DFT results

We ran Stillinger-Weber (force field) on ordered CdS<sub>0.25</sub>Se<sub>0.5</sub>Te<sub>0.25</sub> (P3m1) (under biaxial strain of +0.75% in the (0001) plane) and found that its volume is 28.7 Å³ per atom.

We ran DFT-LDA on ordered GaP<sub>0.25</sub>As<sub>0.75</sub> (Amm2) and found that its volume is 21.6 Å³ per atom.

We ran GGA-PBE on B2 NbRu and found that its volume is 15.9 Å³ per atom. As measured, it has a volume of 16.14 Å³/atom (diffraction).

We ran MACE-MPA-0 (machine-learned potential) on TaWC<sub>2</sub> (C2/m) (under biaxial strain of -2.25% in the (001) plane) and found that its volume is 10.6 Å³ per atom.

We ran GGA-PBEsol on FeB-type YNi (Pnma) and found that its volume is 19.3 Å³ per atom. In experiments on YNi (Pnma), the volume is 20.34 Å³/atom (diffraction).

When hexagonal close-packed lutecium is calculated with GGA-PBEsol, the volume is 27.5 Å³ per atom. When Lu (P63/mmc) is measured, the volume is 29.69 Å³/atom (diffraction).

When SiO2 (P1) (+2% biaxial strain in the (001) plane) is calculated with Tersoff (force field), the volume is 18.9 Å³ per atom. Experimentally, unstrained SiO2 (P1) has a volume of 14.74 Å³/atom (diffraction).

We ran GGA-PBE on Mn<sub>2</sub>PI (P-6m2) (remark: not the ground state) and found that its volume is 20.0 Å³ per atom.

We ran MACE-MPA-0 (machine-learned potential) on titanium(IV) oxide-II (Pbcn) (uniaxial strain ∥ [001]: +1.6%) and found that its volume is 10.6 Å³ per atom. In experiments on unstrained TiO2 (P42/mnm), the volume is 10.41 Å³/atom (diffraction).

We ran r²SCAN on Zr<sub>2</sub>WTiSi<sub>4</sub> (Pm) (uniaxial strain ∥ [100]: -2.4%) and found that its volume is 15.8 Å³ per atom.

When ordered Mg<sub>0.2</sub>Cd<sub>0.8</sub>O (Cm) (at 5 gigapascals) is calculated with GGA-PBEsol, the volume is 14.5 Å³ per atom.

When cubic columbium carbide is calculated with WC, the volume is 11.2 Å³ per atom. In experiments on NbC (Fm-3m), the volume is 11.16 Å³/atom (diffraction).

When AgLiO (P4/mmm) (at 2.5 gigapascals) is calculated with r²SCAN, the volume is 11.6 Å³ per atom.

When Pb<sub>2</sub>TiVO<sub>6</sub> (P4/mmm) is calculated with r²SCAN, the volume is 11.9 Å³ per atom.

We ran PET-OMat-S (machine-learned potential) on ordered HgTe<sub>0.25</sub>Se<sub>0.75</sub> (P-43m) and found that its volume is 32.3 Å³ per atom.

When ordered Ge<sub>0.4</sub>Si<sub>0.6</sub>C (P3m1) (under biaxial strain of -1.5% in the (0001) plane) is calculated with GGA-PBE, the volume is 10.9 Å³ per atom.

We ran GGA-PBEsol on CSi4 (C2) and found that its volume is 15.4 Å³ per atom.

We ran PET-OMat-S (machine-learned potential) on SrO2 (I4/mmm) (at 4 GPa) and found that its volume is 13.8 Å³ per atom. Experiment gives SrO2 (I4/mmm) at ambient pressure a volume of 13.76 Å³/atom (diffraction).

We ran GGA-PBEsol on W<sub>2</sub>ReO<sub>9</sub> (P-3m1) (under biaxial strain of +2.4% in the (0001) plane) and found that its volume is 13.9 Å³ per atom.

We ran PET-OMat-S (machine-learned potential) on LiMgGa<sub>2</sub>Ge<sub>2</sub> (P3m1) and found that its volume is 18.8 Å³ per atom.

When NbMo<sub>2</sub> (P-3m1) is calculated with GGA-PBE, the volume is 16.6 Å³ per atom.

We ran Tersoff (force field) on Si7C (P3m1) (+1.6% uniaxial strain along [11-20]) and found that its volume is 17.6 Å³ per atom.

When Cu<sub>2</sub>CdSnTe<sub>2</sub>S<sub>2</sub> (Fmm2) (under biaxial strain of +1% in the (001) plane) is calculated with GGA-PBEsol, the volume is 25.0 Å³ per atom.

We ran GFN1-xTB (tight binding) on 413 MAX phase Ti<sub>4</sub>AlN<sub>3</sub> (under biaxial strain of +2% in the (0001) plane) and found that its volume is 10.5 Å³ per atom. When unstrained Ti4AlN3 (P63/mmc) is measured, the volume is 11.33 Å³/atom (diffraction).

We ran GGA-PBE on Ge3Si13 (Cm) (+1% uniaxial strain along [100]) and found that its volume is 21.2 Å³ per atom.

We ran r²SCAN on pyrite-type gold diantimonide and found that its volume is 25.5 Å³ per atom. Experiment gives AuSb2 (Pa-3) a volume of 24.60 Å³/atom (diffraction).

We ran AM05 on Sn<sub>2</sub>RuTaO<sub>6</sub> (Pmm2) and found that its volume is 12.8 Å³ per atom.

We ran PW91 on CrMoO<sub>6</sub> (P4mm) (remark: doubtful: it relaxed to a cell whose proportions differ from the given one's by over 8%) and found that its volume is 15.0 Å³ per atom.

When ThFe<sub>2</sub> (Fd-3m) is calculated with GGA-PBEsol, the volume is 15.8 Å³ per atom. Experimentally, ThFe2 (I4/mmm) has a volume of 26.69 Å³/atom (diffraction).

We ran GGA-PBEsol on MnCoAs (P4/nmm) (+1% biaxial strain in the (001) plane) and found that its volume is 12.8 Å³ per atom.

When ordered Hg<sub>0.5</sub>Cd<sub>0.5</sub>S<sub>0.5</sub>Te<sub>0.5</sub> (R3m) is calculated with CHGNet 0.3.0 (machine-learned potential), the volume is 31.0 Å³ per atom.

When Ge2ZrTiO6 (Fm-3m) is calculated with SevenNet-0 (machine-learned potential), the volume is 12.9 Å³ per atom.